Computed values

Calculations on MgTe [F-43m] with r2SCAN+rVV10, quasi-harmonic to first order yield a mean linear thermal expansion at 300 K by r2SCAN of 5.2 10⁻⁶/K, a mean linear thermal expansion from 300 to 1000 K by r2SCAN of 5.9 10⁻⁶/K, a mean Grüneisen parameter at 300 K by r2SCAN of 0.52 and a thermal pressure coefficient at 300 K by r2SCAN of 0.60 MPa/K.
Calculations on tetragonal BaSrF$_{4}$ (barium strontium fluoride) [P4/mmm] with r2SCAN, quasi-harmonic to first order yield a mean linear thermal expansion at 300 K by r2SCAN of 18.8 10⁻⁶/K, a mean Grüneisen parameter at 300 K by r2SCAN of 1.73 and a thermal pressure coefficient at 300 K by r2SCAN of 3.64 MPa/K.
With r2SCAN, quasi-harmonic to first order, we obtain for hexagonal Al$_{3}$O$_{3}$N [P6$_{3}$/m] a mean linear thermal expansion at 300 K by r2SCAN of 1.1 10⁻⁶/K, a mean linear thermal expansion from 300 to 1000 K by r2SCAN of 2.8 10⁻⁶/K, a mean Grüneisen parameter at 300 K by r2SCAN of 0.24 and a thermal pressure coefficient at 300 K by r2SCAN of 0.54 MPa/K.
With r2SCAN, quasi-harmonic to first order, we obtain for orthorhombic Mn-Co-Zn compound MnCoZn$_{2}$ [Immm] a mean linear thermal expansion at 300 K by r2SCAN of 14.1 10⁻⁶/K, a mean linear thermal expansion from 300 to 1000 K by r2SCAN of 14.9 10⁻⁶/K, a mean Grüneisen parameter at 300 K by r2SCAN of 1.61 and a thermal pressure coefficient at 300 K by r2SCAN of 4.89 MPa/K.
Calculations on trigonal ScAl$_{3}$Se$_{6}$ (scandium aluminum selenide) [P-31c] with r2SCAN, quasi-harmonic to first order yield a mean linear thermal expansion at 300 K by r2SCAN of 11.9 10⁻⁶/K, a mean linear thermal expansion from 300 to 1000 K by r2SCAN of 12.5 10⁻⁶/K, a mean Grüneisen parameter at 300 K by r2SCAN of 0.41 and a thermal pressure coefficient at 300 K by r2SCAN of 0.46 MPa/K.
With r2SCAN, quasi-harmonic to first order, we obtain for zinc-blende CdS [F-43m] a mean linear thermal expansion at 300 K by r2SCAN of 4.0 10⁻⁶/K, a mean linear thermal expansion from 300 to 1000 K by r2SCAN of 4.7 10⁻⁶/K, a mean Grüneisen parameter at 300 K by r2SCAN of 0.48 and a thermal pressure coefficient at 300 K by r2SCAN of 0.72 MPa/K. In experiments on CdS (P63mc), the Grüneisen parameter is 0.49 (298 K). In experiments on CdS (hexagonal, P63mc), the linear thermal expansion coefficient is 4 10⁻⁶/K (300 K).
Calculations on epsilon-TiO with r2SCAN, quasi-harmonic to first order yield a mean linear thermal expansion at 300 K by r2SCAN of 6.7 10⁻⁶/K, a mean linear thermal expansion from 300 to 1000 K by r2SCAN of 8.5 10⁻⁶/K, a mean Grüneisen parameter at 300 K by r2SCAN of 1.53 and a thermal pressure coefficient at 300 K by r2SCAN of 4.57 MPa/K. In experiments on TiO (halite type, Fm-3m), the linear thermal expansion coefficient is 9.19 10⁻⁶/K.
Calculations on rhombohedral ZnCo$_{2}$O$_{4}$ (zinc cobalt oxide) [R3m] with r2SCAN, quasi-harmonic to first order yield a mean linear thermal expansion at 300 K by r2SCAN of 5.9 10⁻⁶/K, a mean linear thermal expansion from 300 to 1000 K by r2SCAN of 7.7 10⁻⁶/K, a mean Grüneisen parameter at 300 K by r2SCAN of 1.14 and a thermal pressure coefficient at 300 K by r2SCAN of 3.65 MPa/K.
Calculations on trigonal Sc$_{8}$O (scandium oxide) [P-3m1] with r2SCAN, quasi-harmonic to first order yield a mean linear thermal expansion at 300 K by r2SCAN of 11.1 10⁻⁶/K, a mean linear thermal expansion from 300 to 1000 K by r2SCAN of 12.2 10⁻⁶/K, a mean Grüneisen parameter at 300 K by r2SCAN of 1.23 and a thermal pressure coefficient at 300 K by r2SCAN of 2.21 MPa/K.
With r2SCAN, quasi-harmonic to first order, we obtain for ScNb3O6 [P6322] a mean linear thermal expansion at 300 K by r2SCAN of 5.9 10⁻⁶/K, a mean linear thermal expansion from 300 to 1000 K by r2SCAN of 7.2 10⁻⁶/K, a mean Grüneisen parameter at 300 K by r2SCAN of 1.13 and a thermal pressure coefficient at 300 K by r2SCAN of 2.89 MPa/K.
With r2SCAN, quasi-harmonic to first order, we obtain for orthorhombic ScAlO$_{3}$ (scandium aluminum oxide) [Pbcn] a mean linear thermal expansion at 300 K by r2SCAN of 3.7 10⁻⁶/K, a mean linear thermal expansion from 300 to 1000 K by r2SCAN of 5.2 10⁻⁶/K, a mean Grüneisen parameter at 300 K by r2SCAN of 0.69 and a thermal pressure coefficient at 300 K by r2SCAN of 1.63 MPa/K. In experiments on ScAlO3 (Pnma), the linear thermal expansion coefficient is 9 10⁻⁶/K (283 to 1373 K, high-temperature X-ray powder diffraction).
Calculations on CaC2-type YC$_{2}$ with r2SCAN, quasi-harmonic to first order yield a mean linear thermal expansion at 300 K by r2SCAN of 10.1 10⁻⁶/K, a mean linear thermal expansion from 300 to 1000 K by r2SCAN of 11.4 10⁻⁶/K, a mean Grüneisen parameter at 300 K by r2SCAN of 1.51 and a thermal pressure coefficient at 300 K by r2SCAN of 3.36 MPa/K. In the lab, it shows a linear thermal expansion coefficient of 7 10⁻⁶/K (293 to 1273 K).
With r2SCAN, quasi-harmonic to first order, we obtain for orthorhombic YZr$_{4}$N$_{6}$ (yttrium zirconium nitride) [Cmcm] a mean linear thermal expansion at 300 K by r2SCAN of 6.7 10⁻⁶/K, a mean linear thermal expansion from 300 to 1000 K by r2SCAN of 7.8 10⁻⁶/K, a mean Grüneisen parameter at 300 K by r2SCAN of 1.68 and a thermal pressure coefficient at 300 K by r2SCAN of 4.22 MPa/K.
Calculations on orthorhombic Y$_{2}$WN$_{4}$ (yttrium tungsten nitride) [Pnma] with r2SCAN, quasi-harmonic to first order yield a mean linear thermal expansion at 300 K by r2SCAN of 5.9 10⁻⁶/K, a mean linear thermal expansion from 300 to 1000 K by r2SCAN of 6.9 10⁻⁶/K, a mean Grüneisen parameter at 300 K by r2SCAN of 1.15 and a thermal pressure coefficient at 300 K by r2SCAN of 2.31 MPa/K.
With r2SCAN, quasi-harmonic to first order, we obtain for orthorhombic ZrSn$_{2}$O$_{6}$ (zirconium tin oxide) [Cmmm] a mean linear thermal expansion at 300 K by r2SCAN of 3.1 10⁻⁶/K, a mean linear thermal expansion from 300 to 1000 K by r2SCAN of 4.4 10⁻⁶/K, a mean Grüneisen parameter at 300 K by r2SCAN of 0.74 and a thermal pressure coefficient at 300 K by r2SCAN of 1.87 MPa/K.
Calculations on tetragonal KNa$_{4}$Ca$_{4}$(AsO$_{4}$)$_{4}$F [I-4] with r2SCAN, quasi-harmonic to first order yield a mean linear thermal expansion at 300 K by r2SCAN of 17.2 10⁻⁶/K, a mean linear thermal expansion from 300 to 1000 K by r2SCAN of 18.6 10⁻⁶/K, a mean Grüneisen parameter at 300 K by r2SCAN of 1.42 and a thermal pressure coefficient at 300 K by r2SCAN of 3.44 MPa/K.